We ran r2SCAN+rVV10 on RbInO₂ (I4̄2d) and found that its formation enthalpy is -1.73 eV atom⁻¹.
We ran HSE06 on CdFe₁₅TiGe₇O₃₂ (Cm) and found that its formation enthalpy is -1.72 eV atom⁻¹.
When Hf₂Se₃ (Fddd) is calculated with r2SCAN+rVV10, the formation enthalpy is -1.44 eV atom⁻¹.
We ran r²SCAN on Bi₂Sb₄O₁₃ (C2/c) and found that its formation enthalpy is -1.44 eV atom⁻¹.
We ran r²SCAN on Mn4SiP3 (Pm) and found that its formation enthalpy is -0.48 eV atom⁻¹.
We ran r²SCAN on Sc₂TaAgC₂ (P6₃/mmc) and found that its formation enthalpy is -0.65 eV atom⁻¹.
We ran r2SCAN+rVV10 on Co₂Sn₃Te₃ (R32) and found that its formation enthalpy is 0.00 eV atom⁻¹.
When PdTi11O24 (Pmmm) is calculated with r2SCAN+U, the formation enthalpy is -3.06 eV atom⁻¹.
When HfTiO₄ (P1̄) is calculated with r²SCAN, the formation enthalpy is -3.55 eV atom⁻¹. Experimentally, HfTiO4 (orthorhombic alpha-PbO2 type, disordered, Pbcn) has a formation enthalpy of -2034 kJ/mol (powder, 298 K, oxide-melt solution calorimetry with tabulated oxide enthalpies).
When WPt₃ (C2/m) is calculated with r²SCAN, the formation enthalpy is -0.31 eV atom⁻¹.
We ran HSEsol on Cu2InGaTe4 (I-42m) and found that its formation enthalpy is -0.40 eV atom⁻¹.
We ran r2SCAN+rVV10 on Rb₃AuIn₈ (I4̄m2) and found that its formation enthalpy is -0.25 eV atom⁻¹.
We ran r²SCAN on Pt5AgP (P4/mmm) and found that its formation enthalpy is -0.22 eV atom⁻¹.
When Ra2PO2N2H (Pnma) is calculated with r2SCAN+D4, the formation enthalpy is -1.85 eV atom⁻¹.
We ran vdW-DF3-opt2 on Ga(OH)₂F (P1̄) and found that its formation enthalpy is -1.72 eV atom⁻¹.
When Ag₃B₅O₉ (P2₁2₁2₁) is calculated with r²SCAN, the formation enthalpy is -1.96 eV atom⁻¹.
When Sr₁₆Hf₇PoO₃₂ (P2/m) is calculated with r²SCAN, the formation enthalpy is -3.28 eV atom⁻¹.
We ran r2SCANh on NaAcMg4Zn12N12 (P1) and found that its formation enthalpy is -0.33 eV atom⁻¹.
We ran r2SCAN+U+rVV10 on CsNi₂SiAsO₇ (R3̄) and found that its formation enthalpy is -1.78 eV atom⁻¹.
We ran r²SCAN on HoGaPO (P6₃/mmc) and found that its formation enthalpy is -2.14 eV atom⁻¹.
When ScPt₃ (R3̄m) is calculated with r²SCAN, the formation enthalpy is -1.08 eV atom⁻¹. In experiments on ScPt3 (Pm-3m), the formation enthalpy is -380 kJ/mol.
We ran r²SCAN on Heusler HoPd₂Sn and found that its formation enthalpy is -0.92 eV atom⁻¹.
We ran r2SCAN+rVV10 on Cs₅BiO₄ (C2/m) and found that its formation enthalpy is -1.38 eV atom⁻¹.
We ran r²SCAN on Cu7Si6O18 (R3) and found that its formation enthalpy is -1.95 eV atom⁻¹.